Calculated properties

Crystal	Symmetry	Case	Method	Remark	Result	experiment
C2N4O4S3	C2/c, No. 15	under 4.5 GPa pressure	HSE06+D3	-	length of lattice vector a 12.96 Å; b lattice parameter 7.999 Å; c-axis length 7.849 Å; ρ_calc 2.418 g/cc; mean nearest-neighbour distance 1.368 Å; shortest O–neighbor distance in the first coordination shell 1.217 Å	C2N4O4S3 (C2/c): b = 8.436 Å (single crystal, 293 K, single-crystal X-ray diffraction, on the paper's own axes)
Sc2GeO4	R-3m, No. 166	-	HSE	-	calculated energy band gap 3.13 eV	-
C6I6	P21/c	-	r2SCAN+D3(BJ)	-	effective mass of electrons 0.65 m0	-
As2S2Se	R-3m, No. 166	-	LDA	-	calculated smallest direct gap 0.287 eV	-
NaAuH2S2	Pm, No. 6	lattice parameters set to NaAgH2S2 values	GGA-PBEsol	-	effective mass of electrons 0.22 m0	-
SrB2O4	Cccm, No. 66	-	GGA-PBEsol	-	formation enthalpy -2.74 eV per atom	-
6H-SiC	P63mc	-	r2SCAN0	-	atomic volume 10.2 Å3/atom	volume = 10.36 Å³/atom (6-layer polytype, diffraction)
BaLaFeTiO6	I-4, No. 82	-	GGA-PBEsol	not the ground state; doubtful: the gap is so narrow that the bands may be crossed or inverted	calculated energy band gap 0.12 eV	-
TiNb2	Cmcm, No. 63	(100)-plane biaxial strain: -2%	GGA-PBEsol	-	calculated energy band gap 0.00 eV	-
Fe5B2	Cmmm, No. 65	-	r²SCAN	-	atomic volume 9.7 Å3/atom	-
V2Se3SH2	Cm	-	mBJ	-	calculated energy band gap 1.20 eV	-
ScGaGe	Cmcm, No. 63	-	GGA-PBEsol	-	lowest Γ-point phonon frequency excluding acoustic modes (imaginary reported as negative) 85.13 1/cm	-